Simulation summary

rhombohedral Al4C3 by PBEsol → volume 11.5 Å³/atom; vs lab value: volume 11.42 Å³/atom (diffraction)
TiS2 [I41/amd] by PBEsol → calculated band gap 0.00 eV; vs lab value: TiS2 (C6, P-3m1): optical gap 0.7 eV (298 K, Ti1+xS2, x near 0)